Ni2CoFe4 [#42], +2% (001) biaxial strain / PET-OMat-S (machine-learned potential) / energy relative to the unstrained cell: 8.020 meV/atom / mean in-plane stress, positive in tension: 5.438 GPa
C10H14O4Pt [#2] / HSE06+D3 / theoretical band gap: 3.62 eV
HgCa2O2I2 [#12] / PBEsol / hole mass (harmonic mean over directions): 0.570 m_e
ordered Sn0.5Si0.5C6 [#160] / LDA / theoretical band gap: 0.00 eV
Ti2Co3S2 [#166], at the lattice parameters of Co3Sn2S2 / BLYP / magnetic moment: 0.14 μB per atom
ZnAsP [#5] / PBEsol / theoretical band gap: 0.00 eV
Cr3NbHf2N6 [P3m1] / PBEsol / formation energy: -1.11 eV per atom
VTa3C4 [#221], uniaxially strained by -0.8% along [001] / TASK / density of states within about 0.2 eV of the Fermi level: 0.420 states/eV per atom
NiYb2BaO5 [#71], uniaxially strained by +1.5% along [001] / PET-OMat-S (machine-learned potential) / volume: 13.6 Å³ per atom; vs lab value: unstrained NiYb2BaO5 (Immm): volume = 13.11 Å³/atom (diffraction)
S2As2O9 [#14] / rVV10 (remark: without LO-TO splitting) / highest zone-center phonon: 1207 cm⁻¹
ordered Y2Sn0.5Ge0.5Se [#10] / PET-OMAD-S (machine-learned potential) (remark: without LO-TO splitting) / highest zone-center phonon: 201 cm⁻¹
potassium niobium oxide (KNbO3) [#38], shear strain of +1.5% between the [001] and [100] directions / HSE06 / mean distance to the nearest neighbour: 2.047 Å / shortest distance from Nb to its first shell of neighbours: 1.855 Å / longest distance from Nb to its first shell of neighbours: 2.204 Å
MnKBr6 [#148] / r2SCAN / largest spin moment on one atom: 3.213 μB
Hf2NbSnS8 [P2/m], +1% uniaxial strain along [001] / optB88-vdW / density of states within about 0.4 eV of the Fermi level: 0.279 states/eV per atom
ordered Si0.4Ge0.6 [#160], at 4.5 gigapascals / HSE06 / lattice constant a: 3.878 Å / lattice constant c: 47.42 Å / density: 4.420 g/cm³ / mean distance to the nearest neighbour: 2.360 Å / shortest distance from Ge to its first shell of neighbours: 2.364 Å / longest distance from Ge to its first shell of neighbours: 2.417 Å
Cu3Pt2Co2 [#107] / r2SCAN (remark: doubtful) / density of states within about 0.2 eV of the Fermi level: 0.535 states/eV per atom / spin polarisation near the Fermi level: -42.82 %